| Formula | Space group | Case | measured | Method | Remark | Result |
|---|---|---|---|---|---|---|
| Ba3CaTe4 | Cmmm, no. 65 | - | - | MS0 | - | calculated largest E_g near the Fermi energy 2.032 eV; calculated HOMO-LUMO gap 2.032 eV |
| AlH3 | Cmcm | Zn substituting for Al (site 1 of 2), 1 in 18 | undoped AlH3 (R-3c): optical gap 3.72 eV (powder, UV-vis diffuse reflectance absorption edge) | HSE06 | - | calculated largest E_g near the Fermi energy 2.911 eV; calculated HOMO-LUMO gap 0.569 eV; total spin magnetic moment of the cell 1 μB; largest atomic spin magnetic moment 0.126 μB |
| TiSi2C3 | P3m1 | - | - | HSE06 | - | calculated largest E_g near the Fermi energy 1.946 eV; calculated HOMO-LUMO gap 1.946 eV |
| CsRbC2 | Pnma, no. 62 | neutral cesium vacancy, 32 atoms/cell | - | PBEsol | - | calculated largest E_g near the Fermi energy 3.337 eV; calculated HOMO-LUMO gap 0.000 eV |
| InSiTe3 | P-31m, no. 162 | silicon-site tungsten, 1-in-6 replacement | - | r2SCAN+rVV10 | - | calculated largest E_g near the Fermi energy 0.252 eV; calculated HOMO-LUMO gap 0.000 eV |
| Ag2BiSbSe4 | Imma, no. 74 | - | - | HISS | - | calculated largest E_g near the Fermi energy 0.875 eV; calculated HOMO-LUMO gap 0.875 eV |
| MgScAlO4 | Imma, no. 74 | neutral scandium vacancy, 28 atoms/cell | - | HSE06 | - | calculated largest E_g near the Fermi energy 3.378 eV; calculated HOMO-LUMO gap 0.000 eV; total spin magnetic moment of the cell 3 μB; largest atomic spin magnetic moment 0.680 μB |
| KCuH2 | I-42d, no. 122 | - | - | HSE06 | - | calculated largest E_g near the Fermi energy 3.495 eV; calculated HOMO-LUMO gap 3.495 eV |
| calcium orthovanadate (Ca3V2O8) | C2/m, no. 12 | vanadium-site antimony, 1-in-8 replacement | undoped Ca3V2O8 (R3c): band gap 3.55 eV (powder, UV-vis diffuse reflectance) | optPBE-vdW | - | calculated largest E_g near the Fermi energy 3.535 eV; calculated HOMO-LUMO gap 3.535 eV |
| 15R-zinc sulphide | - | - | ZnS (sphalerite, F-43m): band gap 3.7 eV (0 K) | r2SCAN+D3(BJ) | - | calculated largest E_g near the Fermi energy 2.834 eV; calculated HOMO-LUMO gap 2.834 eV |
| Cu2GaAlO4 | P-3m1, no. 164 | copper-site magnesium, Mg doping level: 12.5% | undoped CuAl0.5Ga0.5O2 (alloy, R-3m): band gap 2.84 eV (optical absorption) | HSE06 | - | calculated largest E_g near the Fermi energy 1.909 eV; calculated HOMO-LUMO gap 0.280 eV; total spin magnetic moment of the cell 0.994 μB; largest atomic spin magnetic moment 0.086 μB |
| Cd3Hg2ZnSe6 | Pm, no. 6 | selenium-site antimony (site 5 of 6), 1-in-12 replacement | - | HSE06 | doubtful: the run may have ended in a false, metastable or unconverged electronic or spin state | calculated largest E_g near the Fermi energy 0.341 eV; calculated HOMO-LUMO gap 0.000 eV; total spin magnetic moment of the cell 0.000 μB; largest atomic spin magnetic moment 0.000 μB |
| KInP2S7 | C2, no. 5 | phosphorus-site germanium, 1-in-6 replacement | - | r²SCAN | - | calculated largest E_g near the Fermi energy 2.402 eV; calculated HOMO-LUMO gap 0.000 eV |
| CaNi4O8 | R-3m | P substituting for O (site 2 of 2), 3.12% P | - | N12-SX | doubtful | calculated largest E_g near the Fermi energy 1.192 eV; calculated HOMO-LUMO gap 1.192 eV |
| LaIn2BiSe4 | P2/m, no. 10 | neutral indium vacancy (site 2 of 2), 32 atoms/cell | - | HSE06 | - | calculated largest E_g near the Fermi energy 0.616 eV; calculated HOMO-LUMO gap 0.000 eV |
| Cu2ZnSnS4 | I-4 | Na substituting for Cu (site 2 of 2), 1 in 8 | - | rev-vdW-DF2 | doubtful | calculated largest E_g near the Fermi energy 0.337 eV |